Simulation summary

According to r²SCAN, rocksalt LaS has a net magnetic moment of 0.00 μB/atom.
According to r²SCAN, ferroelectric LiNbO3 [R3c, rhombohedral] has a net magnetic moment of 0.00 μB/atom.
At the HSE level, hexagonal Cs6K3AlSb4 [P63/mmc, hexagonal] shows a computed least direct gap of 1.42 eV.
According to r²SCAN, a (100)-oriented monoclinic Hf4Co2In3Ga2 surface [P2/m, monoclinic] has an adsorption energy of whole N2 in r2SCAN of -0.49 eV.
At the r²SCAN level, tetragonal Pd5Ge2 [P4/mmm, tetragonal] shows a density of 10.43 g/cm³, an energy above competing phases of 55 meV/atom, a cohesive energy of 4.46 eV/atom and a states at Fermi level of 0.17 per eV per atom.
At the r²SCAN level, orthorhombic CaNb3O6 [Immm, orthorhombic] shows a net magnetic moment of 0.00 μB/atom.
According to HSE, SnV4O12 [C2] has a net magnetic moment of 0.00 μB/atom.
According to r2SCAN+rVV10, rhombohedral Bi3Sb [R-3m, rhombohedral] has a formation energy of 0.00 eV/atom.
According to r²SCAN, a (101)-oriented orthorhombic Nd2Rh4In3 surface [Cmce, orthorhombic] has a surface energy of 1.27 J/m2.
According to r²SCAN, cubic Cs12Au6Sn [Im-3, cubic] has a bulk modulus of 6 GPa.
At the rev-vdW-DF2 level, 2H-MoSe2 shows a net magnetic moment of 0.00 μB/atom.
According to r²SCAN, orthorhombic Li2ZnSiS4 [Pna21, orthorhombic] has a volume of 19.4 Å³/atom.
At the r²SCAN level, the (131) surface of LaAgAl2 [Cmcm] shows a work function of 3.73 eV.
Experimentally, GeTe (R3m) has a formation enthalpy of -32.64 kJ/mol (298 K). Experimentally, GeTe (Fm-3m) has a volume of 26.81 Å³/atom (diffraction). At the LDA level, rhombohedral GeTe (compare: structure) shows a volume in LDA of 25.57 Å³ per atom and a formation energy in LDA of -0.089 eV per atom.
At the r2SCAN+rVV10, against HSE06's band edges level, germanium replacing arsenic (Ge_As) in tetragonal MgIn2SnAs4 [I-42m, tetragonal] shows a defect's deepest level, from the nearer band edge of 0.29 eV, a defect's acceptor level, above the valence-band top of 0.29 eV, a defect's classical barrier to capture of 0.97 eV and a peak energy of the acceptor's emission of 0.55 eV.
At the r²SCAN level, a (110)-oriented AuCu3-type YIn3 surface shows a surface energy of 0.85 J/m2.